Simulation summary

PBE+D3 run on ZnSiN2 (P3m1) (remark: doubtful: it includes the strain energy of another functional's geometry) finished: formation energy = -0.66 eV per atom
PET-MAD-S 1.6 (machine-learned potential) run on TaNb2P3 (Cm) finished: formation energy = -1.08 eV per atom
AM05 run on Li2FeCoO4 (lithium iron cobalt oxide) (R-3m) (remark: doubtful: it includes the strain energy of another functional's geometry) finished: formation energy = -1.63 eV per atom
PBE+D3 run on InGa3Al2N6 (indium gallium aluminum nitride) (P3m1) (remark: doubtful: it includes the strain energy of another functional's geometry) finished: formation energy = -0.65 eV per atom
PBE run on NbMo5N6 (niobium molybdenum nitride) (P-3m1) finished: formation energy = -0.52 eV per atom
LDA run on Ti-Mo-Ru-Co compound TiMoRu3Co3 (P-4m2) (remark: doubtful: it includes the strain energy of another functional's geometry) finished: formation energy = -0.16 eV per atom
SevenNet-l3i5 (machine-learned potential) run on alpha-Mg3Bi2 (P-3m1) finished: formation energy = -0.19 eV per atom; vs experiment: formation enthalpy -36.5 kcal/mol
PBE run on Hg3InGa2C3 (mercury indium gallium carbide) (P-62m) (remark: doubtful: it includes the strain energy of another functional's geometry) finished: formation energy = 0.75 eV per atom
PBEsol run on TaSiC2 (P-4m2) finished: formation energy = 0.21 eV per atom
PBE run on Pd-Au-Ag compound Pd2AuAg (C2/m) finished: formation energy = -0.07 eV per atom
PBE+U run on Sr3MnRhO6 (strontium manganese rhodium oxide) (C2/c) finished: formation energy = -2.50 eV per atom
PBE+SOC run on LaRhGe3 (I4mm) (remark: doubtful: it includes the strain energy of another functional's geometry) finished: formation energy = -0.76 eV per atom
PBEsol run on LaOF (P4/nmm) finished: formation energy = -3.81 eV per atom; vs experiment: LaOF (R-3m): formation enthalpy -1211 kJ/mol (powder, 298 K, oxide melt drop solution calorimetry)
r2SCAN run on Ni3Si (nickel silicide) (Fm-3m) (remark: doubtful: it includes the strain energy of another functional's geometry) finished: formation energy = -0.34 eV per atom; vs experiment: Ni3Si (Pm-3m): formation enthalpy -35.5 kcal/mol, or -0.385 eV/atom (298 K)
rev-vdW-DF2 run on ordered MoSe0.5Te1.5 (P3m1) finished: formation energy = -0.27 eV per atom
r2SCAN run on ordered Sn0.125Si0.375Ge0.5 (Cc) finished: formation energy = 0.07 eV per atom
WC run on ScAlO3 (scandium aluminum oxide) (R3c) (remark: doubtful: it includes the strain energy of another functional's geometry) finished: formation energy = -3.44 eV per atom
r2SCAN run on BiIn2GaO6 (bismuth indium gallium oxide) (R3) finished: formation energy = -1.67 eV per atom
PBEsol+D3 run on Sn2GeSi3N8 (C2) (remark: doubtful: it includes the strain energy of another functional's geometry) finished: formation energy = -0.66 eV per atom
LDA run on Pt3Al (Pm-3m) finished: formation energy = -0.72 eV per atom; vs experiment: Pt3Al (P4/mbm): formation enthalpy -280 kJ/mol (quoted from the de Boer 1988 and Pretorius 1991 compilations)
PBE+U run on GdYV2O8 (gadolinium yttrium vanadium oxide) (I-4m2) finished: formation energy = -3.19 eV per atom
r2SCAN run on NbW2VSi5 (Cm) finished: formation energy = -0.24 eV per atom
SevenNet-0 (machine-learned potential) run on Ba3Sn3SiGe2 (R32) finished: formation energy = -0.53 eV per atom
SevenNet-l3i5 (machine-learned potential) run on ordered Ta0.5Nb0.5N (Pmma) finished: formation energy = -1.09 eV per atom